First-principles data

Compound & Symmetry & Case & Theory & Remark & Calculated smallest direct gap [eV] & lab value \\
\hline
CdAuCs$_2$O & P2$_1$/m & (010) face, 4.9 Å film & r²SCAN+D3(BJ) & - & 1.293 & - \\
TlBaSb & P6$_3$mc & (10$\bar{1}$0) face, 12.6 Å film & DFT-HSE06 & - & 0.798 & - \\
WCaO$_4$ & I4$_1$/a & (101) face, 9.5 Å film & HLE17 & - & 4.218 & - \\
Ag$_2$GeS$_3$ & Imm2 & (010) face, 11.6 Å film & BEEF-vdW & - & 0.294 & bulk Ag2GeS3 (Cmc21): smallest direct gap = 2.13 eV (powder, UV-vis diffuse reflectance) \\
Ge2SeTe & Pmc21 & sheet, 2 layers & GW (G0W0@r²SCAN) & doubtful: the cells may differ in a second way, such as a distortion that only some of them made, so their differences needn't come from the stated change & 0.972 & - \\
Sc5GaN6 & C2/m & (010) surface, 9.4 Å film & DFT-r2SCAN & - & 1.496 & - \\
SnSr$_2$O$_2$S$_2$ & C2/m & (010) face, 3.8 Å film & DFT-HSE06 & - & 4.237 & - \\
AuRbSe & Cmcm & (100) face, 6.8 Å film & DFT-r2SCAN & - & 2.237 & - \\